r2SCAN+rVV10+SOC run on TiPbF₆ (space group Fm3̄m, #225) finished: volume = 20.0 Å³/atom
SevenNet-l3i5 (machine-learned potential) run on Ag₃ZnPt₄La₂ (space group C222, #21), biaxially strained by -2% in the (100) plane finished: volume = 20.4 Å³/atom
rMS-RPBEl run on InNb (space group P2₁/m, #11) finished: volume = 19.5 Å³/atom
DFT (r2SCAN) run on PbTlYI₆ (space group P312, #149) finished: volume = 46.8 Å³/atom
r2SCAN+rVV10 run on InAlLa₂O₆ (space group P2₁/c, #14) finished: volume = 12.4 Å³/atom
DFT (LDA) run on Ga₃InP₂As₂ (space group P3m1, #156), under 4 GPa pressure finished: volume = 21.0 Å³/atom
HSEsol run on cadmoselite (cadmium(II) selenide), biaxially strained by -1% in the (101̄0) plane finished: volume = 27.7 Å³/atom [measured: unstrained CdSe (P63mc): volume 28.05 Å³/atom (diffraction)]
DFT (PBEsol) run on TaKO₂ (space group P6₃/mmc, #194) finished: volume = 12.4 Å³/atom
DFT (r2SCAN) run on Cd₃MgS₂Se₂ (space group R3m, #160), under 3 GPa pressure finished: volume = 25.1 Å³/atom
hybrid DFT (HSE06) run on CrMo₃Zr₂ (space group R3̄m, #166) finished: volume = 17.2 Å³/atom
r2SCAN+rVV10 run on GaInTe₃ (space group Cmc2₁, #36), ε_[100] = +4.5%, uniaxial finished: volume = 32.5 Å³/atom
EAM (force field) run on A15 elemental iron finished: volume = 11.7 Å³/atom [measured: Fe (Im-3m): volume 11.78 Å³/atom (diffraction)]